How well do first-principles methods describe LiP (P21/c)?

### Volume
| source | value | notes |
|---|---|---|
| GGA-PBE | 15.68 Å³/atom | calculated |
| PET-MAD-S 1.6 (machine-learned potential) | 15.61 Å³/atom | calculated |
| GGA-PBEsol | 15.17 Å³/atom | calculated |
| r²SCAN | 15.66 Å³/atom | calculated |
| r2SCAN+rVV10 | 15.48 Å³/atom | calculated |
| lab | 15.58 Å³/atom | diffraction |

### Density
| source | value | notes |
|---|---|---|
| GGA-PBE | 2.01 g/cm³ | calculated |
| r²SCAN | 2.01 g/cm³ | calculated |
| lab | 2.022 g/cm³ | LiAs type, single crystal, X-ray density, X-ray diffraction |